{"compound": "wurtzite-stannite Cu₂HgS₄Si", "system": "Zr-on-Hg substitution, 1 in 4", "method": "r2SCAN", "substitutional energy [eV]": -1.7}
{"compound": "rock-salt CaO", "space_group": "Fm-3m", "system": "Si substituting for O, 1 in 16", "method": "r2SCAN", "substitutional energy [eV]": 11.2}
{"compound": "O₄TaY", "space_group": "I4₁md, no. 109", "method": "PBEsol", "enthalpy of formation [eV atom⁻¹]": -3.3, "measured": "O4TaY (M' monoclinic, P2/c): formation enthalpy = -2067 kJ/mol, or -3.571 eV/atom (powder, 298 K, oxide melt solution calorimetry with literature oxide enthalpies)"}
{"compound": "ordered GaSe₀.₅S₀.₅", "space_group": "R3m, no. 160", "system": "sheet, 1 layer", "method": "MACE-MPA-0+D3(BJ) (machine-learned potential)", "energy of cleavage [J/m²]": 0.3}
{"compound": "GeSb₂Te₄", "space_group": "R3m, no. 160", "system": "Co-on-Ge substitution, 1 in 4", "method": "rev-vdW-DF2", "remark": "doubtful: the moment doesn't fit the electron count, so bands are partly filled on this k-mesh", "total spin magnetic moment of the cell [μ_B]": 2.344, "maximum site-projected spin moment [μ_B]": 1.440}
{"compound": "Fe₄NiPt(110) surface", "space_group": "Pmmm, no. 47", "system": "4.2 Å film", "method": "r2SCAN", "remark": "doubtful", "surface energy γ [J/m²]": 2.0}
{"compound": "InIrMgZr(110) surface", "space_group": "F4̄3m, no. 216", "system": "6.9 Å film", "method": "SCAN+rVV10", "remark": "doubtful: it includes the strain energy of another functional's geometry", "surface energy γ [J/m²]": 1.7}
{"compound": "Ac₂Br₂Si", "space_group": "P3̄m1, no. 164", "system": "sheet, 3 layers", "method": "rev-vdW-DF2", "CBM depth below vacuum [eV]": 4.4}
{"compound": "ordered Si₀.₅Ge₀.₅", "space_group": "R3, no. 146", "system": "Co-on-Si substitution (site 3 of 4), 1 in 24", "method": "MACE-MPA-0 (machine-learned potential)", "substitutional energy [eV]": 1.4}
{"compound": "CoNiSn₄", "space_group": "R3̄m, no. 166", "method": "r2SCAN", "enthalpy of formation [eV atom⁻¹]": -0.1}
{"compound": "Ac₂MnNiO₆", "space_group": "C2/m, no. 12", "system": "Zn-on-Mn substitution, 1 in 4", "method": "r2SCAN", "theoretical largest gap near EF [eV]": 0.351, "theoretical energy gap between occupied and unoccupied states [eV]": 0.000}
{"compound": "L12 MnPt₃", "method": "LDA", "DOS within ~0.4 eV of EF [states/eV per atom]": 0.873, "spin polarization near EF [%]": 43.20, "maximum site-projected spin moment [μ_B]": 3.643, "magnetocrystalline anisotropy per atom (positive favours an easy axis over an easy plane) [meV/atom]": 0.000, "MAE density (easy axis if positive) [MJ/m³]": 0.000, "atomic orbital magnetic moment (most magnetic element) [μ_B]": 0.029, "measured": "ordered moment = 3.6 μB (for Mn, 77 K, neutron diffraction with magnetization)"}
{"compound": "Ti8PdSi2Sb4", "space_group": "C2", "system": "neutral Pd-on-Si antisite, 30-atom cell, from the pure elements", "method": "SevenNet-l3i5 (machine-learned potential)", "formation energy E_f [eV]": 1.0}
{"compound": "Pd₂PtTe₆", "space_group": "P3̄m1, no. 164", "system": "neutral vacancy on the Pt sublattice, 36-atom cell", "method": "HSE06", "DOS within ~0.4 eV of EF [states/eV per atom]": 0.355}
{"compound": "CoSc₂Si₂", "space_group": "C2/m, no. 12", "system": "Bi-on-Si substitution (next to 1 Co, 7 Sc and 1 Si), 8.33% Bi", "method": "HSE06", "DOS within ~0.4 eV of EF [states/eV per atom]": 0.438}
{"compound": "Ga₃Ge₂La₃Pd", "space_group": "P6̄2m, no. 189", "method": "HSE06", "remark": "doubtful: it includes the strain energy of another functional's geometry", "enthalpy of formation [eV atom⁻¹]": -0.9}